{"compound": "antifluorite Rb2Se", "space_group": "Fm-3m", "system": "(111) surface, 9.2 Å film", "method": "DFT-PBE", "electron affinity [eV]": 1.33}
{"compound": "antimony selenide (Sb2Se3)", "system": "neutral missing Se atom (v_Se) (3-fold site) in a sheet, 35-atom simulation cell", "method": "revPBE+D3(BJ)", "electron affinity [eV]": 4.41}
{"compound": "antimony tribromide (SbBr3)", "space_group": "C2/m, No. 12", "system": "isolated sheet, 2-layer", "method": "HSE06@PBE", "electron affinity [eV]": 3.99}
{"compound": "zinc metastannate (ZnSnO3)", "space_group": "C2/m, No. 12", "system": "(100) facet, 19.0 Å thick layer", "method": "DFT-PBEsol", "electron affinity [eV]": 5.70}
{"compound": "1T-SnSSe", "system": "isolated sheet, 2-layer", "method": "PBEsol+D3", "remark": "doubtful", "electron affinity [eV]": 5.06}
{"compound": "clinoenstatite-type magnesium metagermanate", "system": "(001) facet, 7.6 Å thick layer", "method": "DFT-PBEsol", "remark": "doubtful: the cells may differ in a second way, such as a distortion that only some of them made, so their differences needn't come from the stated change", "electron affinity [eV]": 4.85}
{"compound": "Sn2Ge2C", "space_group": "Cm, No. 8", "system": "(010) facet, 5.9 Å thick layer", "method": "PBEsol+D3(BJ)", "electron affinity [eV]": 3.95}
{"compound": "lautite (CuAsS)", "system": "(010) facet, 5.6 Å thick layer", "method": "DFT-PBEsol", "electron affinity [eV]": 4.09}
{"compound": "BiSbSTe2", "space_group": "R3m", "system": "sheet, 1 layer", "method": "PBE+D3", "remark": "doubtful", "electron affinity [eV]": 3.98}
{"compound": "Ge2SiH", "system": "sheet, with Br for the outermost H", "method": "WC", "electron affinity [eV]": 4.77}
{"compound": "stishovite (silica)", "space_group": "P4_2/mnm, No. 136", "system": "(001) facet, 5.4 Å thick layer", "method": "revPBE", "electron affinity [eV]": 3.47, "measured": "SiO2 (amorphous): electron affinity 0.9 eV (298 K)"}
{"compound": "wurtzite InAs", "space_group": "P63mc", "system": "(10-10) surface, 7.4 Å film", "method": "PBE+D3(BJ)", "electron affinity [eV]": 4.05, "measured": "InAs (phase not stated): electron affinity 4.9 eV (vacuum-cleaved surface)"}
{"compound": "indium monotelluride (InTe)", "space_group": "P6_3/mmc, No. 194", "system": "isolated sheet, 2-layer", "method": "DFT (LDA)", "electron affinity [eV]": 4.30}
{"compound": "PbSnO2", "space_group": "P4/nmm", "system": "sheet, 1 layer", "method": "PBE+D3(BJ)", "remark": "doubtful", "electron affinity [eV]": 3.10}
{"compound": "InGaSe2", "space_group": "Cm, No. 8", "system": "isolated sheet, 2-layer", "method": "PBE+D3(BJ)", "electron affinity [eV]": 4.35}
{"compound": "Al5NP4", "space_group": "Imm2, No. 44", "system": "(100) facet, 5.6 Å thick layer", "method": "HSE06@PBE", "electron affinity [eV]": 4.68}
{"compound": "SnGe2STe2", "space_group": "Cm, No. 8", "system": "(010) facet, 8.4 Å thick layer", "method": "DFT-r2SCAN", "electron affinity [eV]": 3.89}
{"compound": "2H-tungsten disulfide", "system": "isolated sheet, 2-layer", "method": "PBE0@PBE", "electron affinity [eV]": 3.30, "measured": "WS2 (R3m): electron affinity 3.62 eV (film, 1 layer, inverse photoemission with UPS)"}
{"compound": "PdTa2N3Br3", "space_group": "Cm", "system": "sheet, 1 layer", "method": "PBE+D3(BJ)", "remark": "doubtful", "electron affinity [eV]": 5.20}
{"compound": "vacancy-ordered double perovskite potassium hexabromoplatinate(IV)", "space_group": "Fm-3m, No. 225", "system": "(111) facet, 12.2 Å thick layer", "method": "DFT-PBE", "electron affinity [eV]": 4.92}
{"compound": "MgZnO2", "space_group": "R3m, No. 160", "system": "(11-20) facet, 4.9 Å thick layer", "method": "PBE+D3(BJ)", "electron affinity [eV]": 2.91}
{"compound": "zirconium disulfide (ZrS2)", "space_group": "Pca2_1, No. 29", "system": "(100) facet, 12.8 Å thick layer", "method": "DFT-PBEsol", "electron affinity [eV]": 3.07}
{"compound": "YScO3", "space_group": "P21/m", "system": "(010) surface, 3.7 Å film", "method": "DFT-HSE06", "electron affinity [eV]": 1.44}
{"compound": "PbSiGe2", "space_group": "R3m, No. 160", "system": "(11-20) facet, 4.2 Å thick layer", "method": "RPBE", "electron affinity [eV]": 4.20}
{"compound": "β-Ga2O3", "space_group": "C2/m", "system": "(100) surface, 17.9 Å film", "method": "PBE0@PBE", "electron affinity [eV]": 4.07, "measured": "electron affinity 4 eV (single crystal, (100) face, photoemission spectroscopy)"}
{"compound": "Sb2STe2", "system": "neutral missing S atom (v_S) in a sheet, 35-atom simulation cell", "method": "DFT-PBE", "remark": "doubtful", "electron affinity [eV]": 4.77}
{"compound": "InAl4P3As2", "space_group": "Cm, No. 8", "system": "(010) facet, 4.0 Å thick layer", "method": "DFT-HSE06", "electron affinity [eV]": 3.40}
{"compound": "Ge2SiN4", "space_group": "P21/m", "system": "(010) surface, 6.0 Å film", "method": "DFT-PBEsol", "electron affinity [eV]": 4.79}
{"compound": "phosphorus (P)", "system": "substitutional Si (Si_P) in a sheet, 1/32 substitution", "method": "DFT (LDA)", "electron affinity [eV]": 5.28}
{"compound": "BiInSe3", "system": "isolated sheet, biaxially strained in-plane by -0.8%", "method": "DFT-r2SCAN", "remark": "doubtful", "electron affinity [eV]": 4.95}
{"compound": "GaAlN2", "system": "(100)-oriented film, film thickness ca. 10 Å, Miller–Bravais indices {11-20} in the hexagonal parent, Sb substitution at the outermost Al positions", "method": "DFT-PBEsol", "electron affinity [eV]": 2.90}
{"compound": "beta-tin nitride", "space_group": "P6_3/m, No. 176", "system": "(0001) facet, 3.5 Å thick layer", "method": "DFT-PBEsol", "electron affinity [eV]": 4.98}